crystal & space group & case & functional & mean atomic volume [Å3/atom] & experiment \\
\hline
gamma′-GaNi$_3$ & - & - & RPBE & 12 & - \\
Hg$_2$MgO$_3$ & Cmc2$_1$ & - & MACE-MPA-0 (machine-learned potential) & 16 & - \\
ordered AlP$_{0.2}$As$_{0.8}$ & I-4 & -1.5% biaxial strain in the (001) plane & PET-OMat-S+D3(BJ) (machine-learned potential) & 22 & - \\
AlSb & Cm & started as P1 & GGA-PBEsol & 23 & AlSb (F-43m): volume 28.86 Å³/atom (diffraction) \\